At the MACE-MPA-0 (machine-learned potential) level, In2NP (P-4m2) shows an elastic modulus C44 of 33.63 GPa, a Poisson's ratio (Voigt–Reuss–Hill average) of 0.346, an empirically estimated Vickers hardness of 3.986 GPa, a longitudinal wave velocity of the polycrystalline aggregate of 4.486 km/s, an aggregate shear-wave velocity VS of 2.176 km/s and a Debye temperature ΘD from the average sound velocity of 266.2 K. According to PET-OMat-S (machine-learned potential), Mn6Cd2CN (P4/mmm) has an elastic modulus C44 of 44.80 GPa, a Poisson's ratio (Voigt–Reuss–Hill average) of 0.338, a longitudinal wave velocity of the polycrystalline aggregate of 4.211 km/s, an aggregate shear-wave velocity VS of 2.085 km/s and a Debye temperature ΘD from the average sound velocity of 297.6 K. At the PET-OMat-S (machine-learned potential) level, Cs₂LiBiBr₆ (P4/mmm, No. 123) shows an elastic modulus C44 of 3.22 GPa. At the PET-OMat-S (machine-learned potential) level, Zr2Ta3N5 (I4/mmm) shows an elastic modulus C44 of 39.08 GPa, a Poisson's ratio (Voigt–Reuss–Hill average) of 0.366, a longitudinal wave velocity of the polycrystalline aggregate of 5.674 km/s, an aggregate shear-wave velocity VS of 2.606 km/s and a Debye temperature ΘD from the average sound velocity of 389.2 K. At the SevenNet-l3i5 (machine-learned potential) level, In₃ScN₄ (P3m1, No. 156) shows an elastic modulus C44 of 43.08 GPa, a Poisson's ratio (Voigt–Reuss–Hill average) of 0.334, a longitudinal wave velocity of the polycrystalline aggregate of 5.607 km/s, an aggregate shear-wave velocity VS of 2.800 km/s and a Debye temperature ΘD from the average sound velocity of 373.6 K. According to PET-OMAD-S (machine-learned potential), Ba2CaMoO6 (I4/m) has an elastic modulus C44 of 34.34 GPa and a Poisson's ratio (Voigt–Reuss–Hill average) of 0.308. According to PET-MAD-S 1.6 (machine-learned potential), LiSbTe₂ (R-3m, No. 166) has an elastic modulus C44 of 20.08 GPa, a Poisson's ratio (Voigt–Reuss–Hill average) of 0.229, a longitudinal wave velocity of the polycrystalline aggregate of 3.177 km/s, an aggregate shear-wave velocity VS of 1.884 km/s and a Debye temperature ΘD from the average sound velocity of 203.9 K. At the DFT-PBE level, Al₅N₂PAs₂ (R3m, No. 160) shows an elastic modulus C44 of 39.23 GPa, a Poisson's ratio (Voigt–Reuss–Hill average) of 0.366, an empirically estimated Vickers hardness of 4.051 GPa, a longitudinal wave velocity of the polycrystalline aggregate of 6.218 km/s, an aggregate shear-wave velocity VS of 2.858 km/s and a Debye temperature ΘD from the average sound velocity of 370.1 K. At the SevenNet-0 (machine-learned potential) level, PbB2GeO6 (R-3) shows an elastic modulus C44 of 35.86 GPa, a Poisson's ratio (Voigt–Reuss–Hill average) of 0.314, a longitudinal wave velocity of the polycrystalline aggregate of 5.604 km/s, an aggregate shear-wave velocity VS of 2.917 km/s and a Debye temperature ΘD from the average sound velocity of 431.7 K. At the DFT-PBE level, Ag (Fm-3m) shows an elastic modulus C44 of 42.05 GPa, a Poisson's ratio (Voigt–Reuss–Hill average) of 0.362, a longitudinal wave velocity of the polycrystalline aggregate of 3.575 km/s, an aggregate shear-wave velocity VS of 1.665 km/s and a Debye temperature ΘD from the average sound velocity of 213.6 K. Experiment gives it a C44 of 46 GPa (cubic, single crystal, 298 K), a Poisson's ratio of 0.38 (bulk), a longitudinal speed of sound of 3650 m/s (298 K), a transverse speed of sound of 1.61 km/s (polycrystal, 295 K) and a Debye temperature of 215 K (fcc, 298 K). At the MACE-MPA-0 (machine-learned potential) level, Pb2TiSnO6 (P4/mmm) shows an elastic modulus C44 of 80.18 GPa. At the DFT-r2SCAN level, elemental rhodium (Rh) shows an elastic modulus C44 of 197.4 GPa, a Poisson's ratio (Voigt–Reuss–Hill average) of 0.258, a longitudinal wave velocity of the polycrystalline aggregate of 6.352 km/s, an aggregate shear-wave velocity VS of 3.628 km/s and a Debye temperature ΘD from the average sound velocity of 500.7 K. In experiments on it, the C44 is 184 GPa (fcc, 300 K), the Poisson's ratio is 0.27, the longitudinal speed of sound is 6190 m/s, the transverse speed of sound is 3470 m/s and the Debye temperature is 480 K (low-temperature value). According to CHGNet 0.3.0 (machine-learned potential), Cd2SSe (P-4m2) has an elastic modulus C44 of 14.27 GPa, a Poisson's ratio (Voigt–Reuss–Hill average) of 0.424, a longitudinal wave velocity of the polycrystalline aggregate of 3.423 km/s, an aggregate shear-wave velocity VS of 1.244 km/s and a Debye temperature ΘD from the average sound velocity of 138.6 K. According to MACE-MPA-0 (machine-learned potential), Ba₂CoNbO₆ (P4/mmm, No. 123) has an elastic modulus C44 of 69.05 GPa. At the MACE-MPA-0 (machine-learned potential) level, CuMn7C2 (P4/mmm) shows an elastic modulus C44 of 60.47 GPa. At the optB88-vdW level, α-elemental chromium (remark: doubtful) shows an elastic modulus C44 of 112.6 GPa, a Poisson's ratio (Voigt–Reuss–Hill average) of 0.286, a longitudinal wave velocity of the polycrystalline aggregate of 7.813 km/s, an aggregate shear-wave velocity VS of 4.275 km/s and a Debye temperature ΘD from the average sound velocity of 628.9 K. As measured, it has a C44 of 101 GPa (cubic, single crystal, 298 K, adiabatic), a Poisson's ratio of 0.21 (isotropic), a longitudinal speed of sound of 6.5 km/s (298 K), a transverse speed of sound of 3.999 km/s (bcc, polycrystal) and a Debye temperature of 630 K (calorimetric, low-temperature limit). According to EAM (force field), AgNiAl₂ (R3m, No. 160) (remark: doubtful: it relaxed to a cell whose proportions differ from the given one's by over 8%) has an elastic modulus C44 of 32.54 GPa, a Poisson's ratio (Voigt–Reuss–Hill average) of 0.348, a longitudinal wave velocity of the polycrystalline aggregate of 5.127 km/s, an aggregate shear-wave velocity VS of 2.475 km/s and a Debye temperature ΘD from the average sound velocity of 332.2 K. According to MACE-MPA-0 (machine-learned potential), Ag2CuIn (P3m1) has an elastic modulus C44 of 28.35 GPa, a Poisson's ratio (Voigt–Reuss–Hill average) of 0.380, a longitudinal wave velocity of the polycrystalline aggregate of 3.328 km/s, an aggregate shear-wave velocity VS of 1.465 km/s and a Debye temperature ΘD from the average sound velocity of 187.0 K. At the DFT-PBEsol level, MgHg₂STe₂ (P3m1, No. 156) shows an elastic modulus C44 of 11.84 GPa, a Poisson's ratio (Voigt–Reuss–Hill average) of 0.364, a longitudinal wave velocity of the polycrystalline aggregate of 3.077 km/s, an aggregate shear-wave velocity VS of 1.423 km/s and a Debye temperature ΘD from the average sound velocity of 152.3 K. According to SevenNet-0 (machine-learned potential), Na₂TaNbO₆ (R3, No. 146) has an elastic modulus C44 of 40.50 GPa. At the PET-MAD-S 1.6 (machine-learned potential) level, CdSnSeTe (P4/mmm, No. 123) shows an elastic modulus C44 of 17.48 GPa. According to PET-OMat-S+D3(BJ) (machine-learned potential), Cd3SSeTe (P3m1) has an elastic modulus C44 of 11.91 GPa, a Poisson's ratio (Voigt–Reuss–Hill average) of 0.370, a longitudinal wave velocity of the polycrystalline aggregate of 3.480 km/s, an aggregate shear-wave velocity VS of 1.581 km/s and a Debye temperature ΘD from the average sound velocity of 172.0 K. At the MACE-MPA-0 (machine-learned potential) level, wurtzite InN (P63mc) shows an elastic modulus C44 of 49.40 GPa, a Poisson's ratio (Voigt–Reuss–Hill average) of 0.300, an empirically estimated Vickers hardness of 7.865 GPa, a longitudinal wave velocity of the polycrystalline aggregate of 5.247 km/s, an aggregate shear-wave velocity VS of 2.806 km/s and a Debye temperature ΘD from the average sound velocity of 369.0 K. Experiment gives it a Vickers hardness of 11.2 GPa and a Debye temperature of 660 K (calorimetric, fit over narrow temperature range, heat capacity Debye fit). Experiment gives InN (P63mc) a C44 of 55 GPa (film, grazing-incidence inelastic x-ray scattering). At the MACE-MPA-0 (machine-learned potential) level, KLi2PS4 (I-42m) shows an elastic modulus C44 of 15.30 GPa, a Poisson's ratio (Voigt–Reuss–Hill average) of 0.275, a longitudinal wave velocity of the polycrystalline aggregate of 4.967 km/s, an aggregate shear-wave velocity VS of 2.768 km/s and a Debye temperature ΘD from the average sound velocity of 328.1 K. According to MACE-MPA-0 (machine-learned potential), Y₃AlN₄ (R-3m, No. 166) has an elastic modulus C44 of 94.63 GPa, a Poisson's ratio (Voigt–Reuss–Hill average) of 0.290, a longitudinal wave velocity of the polycrystalline aggregate of 7.177 km/s, an aggregate shear-wave velocity VS of 3.901 km/s and a Debye temperature ΘD from the average sound velocity of 548.8 K. At the PET-OMat-S (machine-learned potential) level, TaNbN₂ (P4/mmm, No. 123) shows an elastic modulus C44 of 17.21 GPa and a Poisson's ratio (Voigt–Reuss–Hill average) of 0.395. At the PET-OMat-S (machine-learned potential) level, YMg₃Si₂ (P6/mmm, No. 191) shows an elastic modulus C44 of 40.70 GPa. According to MACE-MPA-0 (machine-learned potential), Ag₂TaNbO₆ (R3, No. 146) has an elastic modulus C44 of 29.67 GPa, a Poisson's ratio (Voigt–Reuss–Hill average) of 0.357, a longitudinal wave velocity of the polycrystalline aggregate of 4.787 km/s, an aggregate shear-wave velocity VS of 2.260 km/s and a Debye temperature ΘD from the average sound velocity of 324.6 K. According to SevenNet-0 (machine-learned potential), Ruddlesden–Popper Ba₃Sn₂O₇ has an elastic modulus C44 of 47.16 GPa, a Poisson's ratio (Voigt–Reuss–Hill average) of 0.273, a longitudinal wave velocity of the polycrystalline aggregate of 5.269 km/s, an aggregate shear-wave velocity VS of 2.944 km/s and a Debye temperature ΘD from the average sound velocity of 386.4 K. According to SevenNet-l3i5 (machine-learned potential), AlNi (P4/mmm) (on the lattice of AlCu) (remark: doubtful: it relaxed to a cell whose proportions differ from the given one's by over 8%) has an elastic modulus C44 of 33.46 GPa, a Poisson's ratio (Voigt–Reuss–Hill average) of 0.338, a longitudinal wave velocity of the polycrystalline aggregate of 5.387 km/s, an aggregate shear-wave velocity VS of 2.668 km/s and a Debye temperature ΘD from the average sound velocity of 375.0 K. As measured, unstrained AlNi (Pm-3m) has a Poisson's ratio of 0.313 (polycrystal, 295 K). At the SevenNet-l3i5+D3(BJ) (machine-learned potential) level, KNaHI (P4mm) shows an elastic modulus C44 of 1.50 GPa and a Poisson's ratio (Voigt–Reuss–Hill average) of 0.327. At the PET-MAD-S 1.6 (machine-learned potential) level, Ag₂GaSn (P-6m2, No. 187) shows an elastic modulus C44 of 3.44 GPa, a Poisson's ratio (Voigt–Reuss–Hill average) of 0.446, a longitudinal wave velocity of the polycrystalline aggregate of 2.985 km/s, an aggregate shear-wave velocity VS of 0.933 km/s and a Debye temperature ΘD from the average sound velocity of 117.2 K.